Calculated properties

crystal  space group  system  theory  cell volume per atom [Å3/atom]  experiment
TaNbMn₂Ni₄  P4/mmm, #123  1:1 superlattice  DFT (PBEsol)  12  -
Ga₄TeSeS₂  P3m1, #156  1:1 superlattice  r²SCAN+D3(BJ)  24  -
VMoNi₄  Pmmm, #47  1:1 superlattice  HSE12s  11  -
In₂As₂TeSSe₄  P3m1, #156  2:2 superlattice  r²SCAN+rVV10  25  -
NbMoS₄  R3m, #160  1:1 superlattice  BEEF-vdW  20  -
CoCu₂Al₂  Imm2, #44  -  DFT (PBEsol)  12  -
ScAlTe₃  Pmm2, #25  2:2 superlattice  MS1  40  -
MnP-type PdSi  -  -  hybrid DFT (HSE06)  15  volume = 14.65 Å³/atom (diffraction)
alpha-PbO2-type SnO₂  Pbcn, #60  -  vdW-DF-cx  12  SnO2 (P42/mnm): volume = 11.91 Å³/atom (diffraction)
Cd3Zn3SeSTe4  P1  2 + 2 superlattice  Stillinger-Weber (force field)  28  -
IrCo₂Ni₂  P4/m, #83  1:1 superlattice  SevenNet-l3i5 (machine-learned potential)  12  -
TiCo2CuGa2  Amm2  -  DFT (PBEsol)  12  -